Computed values

crystal; symmetry; case; method; remark; result; experiment
hexagonal MgO (magnesia); P63/m; -; GW (G0W0@HSE06); -; calculated smallest direct gap 6.252 eV; MgO (Fm-3m): band gap = 7.7 eV (approximate)
monoclinic Li6YLuAs4; C2/m; +3% isotropic strain within the (100) plane; WC; doubtful: the gap is so narrow that the bands may be crossed or inverted; calculated smallest direct gap 0.109 eV; -
Al2BP3; I-4m2; +4.5% shear strain between [001] and [110]; HSE06; -; calculated smallest direct gap 1.846 eV; -
tetragonal Ge (germanium); P43212; under +2.25% shear between [110] and [001]; PBEsol; -; calculated smallest direct gap 0.410 eV; -
zinc-blende AlAs; F-43m; +2.4% shear strain between [001] and [110]; DSH; -; calculated smallest direct gap 2.871 eV; unstrained AlAs (zincblende, F-43m): smallest direct gap = 3.03 eV (300 K, excitonic gap, high impurity content, photoluminescence)
tetragonal ordered In0.8Al0.2As; I-4m2; using the In4AlP5 cell parameters; GW (G0W0@r2SCAN); -; calculated smallest direct gap 1.452 eV; -
monoclinic CsRbP2F8; C2; using the CsRbAs2F8 cell parameters; HSE06; -; calculated smallest direct gap 6.243 eV; -
monoclinic AgAsO3; C2/m; -; PBEsol; -; calculated smallest direct gap 0.287 eV; -
cubic antiperovskite Sr3NSb; -; -1% isotropic strain within the (001) plane; HSE12s; -; calculated smallest direct gap 0.891 eV; unstrained Sr3NSb (Pm-3m): band gap = 1.15 eV (powder, diffuse reflectance)
Pb2Cd2SSe3; Pm; +1.2% shear strain between [001] and [010]; HSE06; -; "calculated smallest direct gap 1.125 eV; energy difference ΔE with respect to the unstrained lattice 0.234 meV per atom; shearing stress 0.247 GPa"; -
emplectite CuBiS2; -; -; HSE06; -; calculated smallest direct gap 1.466 eV; band gap = 1.65 eV (approximate value)
tetragonal Ag2ScBO4; I-4; under +2.4% shear between [100] and [001]; HSE06; -; calculated smallest direct gap 2.929 eV; -
t-hafnium dioxide; -; under +3.6% shear between [001] and [110]; HSE06; -; "calculated smallest direct gap 6.449 eV; energy difference ΔE with respect to the unstrained lattice 1.019 meV per atom; shearing stress 0.823 GPa"; unstrained HfO2 (monoclinic, P21/c): smallest direct gap = 5.61 eV (powder, 300 K, diffuse reflectance)
zinc-blende ZnSe; F-43m; -; N12-SX; -; calculated smallest direct gap 2.487 eV; band gap = 2.6 eV (0 K)
rhombohedral SnZrCl6; R-3; -; HSE06; -; calculated smallest direct gap 3.285 eV; -
Ga2AlP2Sb; P3m1; at 1.5 GPa; HLE17; -; calculated smallest direct gap 0.152 eV; -
cubic ordered Ga0.75Al0.25N; P-43m; +0.8% [001] uniaxial strain; vdW-DF; -; calculated smallest direct gap 2.577 eV; Ga0.75Al0.25N (alloy, P63mc): band gap = 3.95 eV (film, 106 nm, 300 K, spectroscopic ellipsometry)
cubic MgZrIrTl; F-43m; using the MgZrIrAl cell parameters; GW (G0W0@PBE); -; calculated smallest direct gap 1.471 eV; -
rhombohedral AlRhF6; R-3; -3% [1-100] uniaxial strain; GLLB-SC; -; calculated smallest direct gap 3.659 eV; -
tetragonal HfSiO4 (hafnium orthosilicate); I41/amd; -; LDA; -; calculated smallest direct gap 5.810 eV; -
tetragonal Ga2S2Te; I41md; -3% [100] uniaxial strain; HSE03; -; calculated smallest direct gap 2.790 eV; -
rhombohedral Rb2InBiI6; R-3; -1.2% isotropic strain within the (11-20) plane; HISS+SOC; doubtful: the gap is so narrow that the bands may be crossed or inverted; calculated smallest direct gap 0.098 eV; -
Tl3SCl; C2/m; -; HSE06; -; calculated smallest direct gap 1.507 eV; -
tetragonal SiS2 (silicon(IV) sulfide); P42/nmc; using the GeS2 cell parameters; HSE06+D3(BJ); -; calculated smallest direct gap 2.899 eV; -
cubic HfAuAl; F-43m; -0.5% isotropic strain within the (001) plane; DD-r2SCANH; -; calculated smallest direct gap 1.139 eV; -
anatase titania; -; +2% biaxial strain in (100), no Poisson relaxation; GFN1-xTB (tight binding); -; calculated smallest direct gap 1.739 eV; unstrained TiO2 (anatase, I41/amd): smallest direct gap = 3.98 eV (experiment quoted from earlier work)
ScGaAlN3; I4mm; -; LDA; -; calculated smallest direct gap 0.729 eV; -
tetragonal NaScO2; I-42d; -; HSE06; -; calculated smallest direct gap 5.480 eV; -
tetragonal InGa2P2As; I-4m2; -; HSE12; -; calculated smallest direct gap 1.886 eV; -
rhombohedral BaTe (barium monotelluride); R3m; -; HSE06; -; calculated smallest direct gap 2.857 eV; -
rhombohedral Cu3VSe3Te; R3m; using the Cu3VS3Te cell parameters; TPSSh; -; calculated smallest direct gap 1.786 eV; -
Zn3V2O8; P-1; at 5 GPa; r²SCAN; -; calculated smallest direct gap 2.828 eV; Zn3V2O8 (Cmce) at ambient pressure: band gap = 2.96 eV (powder, UV-vis absorption edge with integrating sphere)